Calculated properties

CrMo (Pm-3m), (110) surface, slab thickness = 12.7 Å by HSE06 => work function 4.71 eV
strontium metatantalate (P4/mmm), neutral Sr-site vacancy, 36-site supercell by r2SCAN => mean radial shift ⟨Δr⟩ of the defect's first neighbours (negative if inward) 0.070 angstrom, largest displacement magnitude among host-lattice atoms 0.076 angstrom
RhIn6 (P4/mmm), neutral In-on-Rh antisite, 28-atom cell, Rh-rich by PBEsol => E_f 1.67 eV
NiTi2, slab model of the (101) surface, around 14 Å thick, {310} surface in the parent cubic setting by HSE06 => DOS near E_F (about ±0.2 eV) 0.644 states/eV per atom
samarium orthoniobate (C2/c), (010) surface, slab thickness = 5.5 Å by r2SCAN => calculated VBM–CBM gap 0.97 eV [measured: bulk SmNbO4 (monoclinic fergusonite, C2/c): band gap 4.95 eV (powder, UV-vis diffuse reflectance)]
Ni8Ge3Si (Imm2), neutral Ni-site vacancy (site 1 of 5), 36-site supercell by r2SCAN => DOS near E_F (about ±0.4 eV) 0.536 states/eV per atom
NiRu3Mo2 (P3m1), (11-20) surface, slab thickness = 6.8 Å by HSE06 => DOS near E_F (about ±0.2 eV) 0.763 states/eV per atom
Zn7Pt (Fm-3m), Ga atom occupying a Pt lattice site, substituted fraction x = 1/4 by optB88-vdW (remark: doubtful: it includes the strain energy of another functional's geometry) => substitutional energy 1.48 eV
Cs2K2Mg4SbAs3 (I4mm) by PET-MAD-S 1.6 (machine-learned potential) => formation energy -0.80 eV/atom
MnP-type RhSb, (001) surface, slab thickness = 9.5 Å by HSE06 (remark: doubtful) => work function 4.79 eV
elemental silicon (C2/m), (010) surface, 7.7 Å slab, dangling bonds saturated with H by HISS => IP 6.06 eV
PdYAs (Pnma) by PBEsol => volume per atom 18.6 Å^3/atom
magnesium carbodiimide (Pnma), (010) surface, slab thickness = 4.9 Å by r2SCAN => surface formation energy 0.87 J m-2
Na3LuCl6 (R-3), (10-10) surface, 8.1 Å film by r2SCAN => IP 7.25 eV
HgCdBeTe3 (Cm), neutral Hg-site vacancy, 36-site supercell by r2SCAN => mean radial shift ⟨Δr⟩ of the defect's first neighbours (negative if inward) -0.232 angstrom, largest displacement magnitude among host-lattice atoms 0.285 angstrom
Ga3In2P3S3 (Pm), neutral Ga-site vacancy (next to 3 P and 1 S), 33-site supercell by r2SCAN (remark: doubtful) => calculated width of the largest electronic gap close to E_F 0.786 eV
SrBaGe3 (Cmcm), (001) surface, slab thickness = 8.4 Å by PET-OMAD-S (machine-learned potential) => surface formation energy 0.52 J m-2
SrAs (Immm), (100) surface, slab thickness = 11.4 Å by r2SCAN => average nearest-neighbor distance 2.780 angstrom, vertical distance between the film's topmost and bottommost nuclei 9.193 angstrom, closest atom–atom distance 2.453 angstrom
GaSiO3 (P-31m), (10-11) surface, slab thickness = 10.1 Å by vdW-DF2 (remark: doubtful: it includes the strain energy of another functional's geometry) => surface formation energy 1.14 J m-2
In3Ni2 (P-3m1), (11-20) surface, slab thickness = 6.5 Å by PBEsol => work function 4.43 eV
ZnCuHf4 (P4/mmm), Pt atom occupying a Cu lattice site, substituted fraction x = 1/4 by vdW-DF-cx => DOS near E_F (about ±0.4 eV) 0.676 states/eV per atom
Sc2Fe2CSn2 (C2/m), (010) surface, slab thickness = 5.1 Å by r2SCAN => work function 3.69 eV
FeKCl3 (C2/m) by HSE06 => net spin moment 0.80 μB per atom
WNb4Si3 (I4/mcm), (100) surface, slab thickness = 9.9 Å by r2SCAN => average nearest-neighbor distance 2.581 angstrom, vertical distance between the film's topmost and bottommost nuclei 9.055 angstrom, closest atom–atom distance 2.528 angstrom
LaPdAuGe2 (P4/nmm), (100) surface, 4.4 Å film by HSE06 => DOS near E_F (about ±0.2 eV) 0.502 states/eV per atom
MnVS4 (P-1) by vdW-DF-cx => net spin moment 0.63 μB per atom
MnLiSb (P4/nmm), neutral Sb self-interstitial, 24-atom supercell, referenced to the pure elements by r2SCAN+rVV10 (remark: doubtful) => E_f 1.92 eV
Bi2RhY (P4/nmm) by HSE06 => calculated VBM–CBM gap 0.00 eV
AgPd2Sb (Fm-3m) by AM05 => DOS near E_F (about ±0.2 eV) 0.407 states/eV per atom, average v_F 7.275 10⁵ m/s
Cu2PtC6N8H6 (P-3m1), neutral H-site vacancy, 69-atom supercell, referenced to the pure elements by LDA (remark: doubtful: it includes the strain energy of another functional's geometry) => E_f 2.51 eV
AlCuAg2Sc4 (R-3m) by r2SCAN => formation energy -0.33 eV/atom
AuNiPd2 (R-3m) by r2SCAN => lattice parameter along the a axis 2.785 angstrom, unit-cell parameter c 26.43 angstrom, theoretical density 13.14 g/cm³, average nearest-neighbor distance 2.622 angstrom, closest atom–atom distance 2.567 angstrom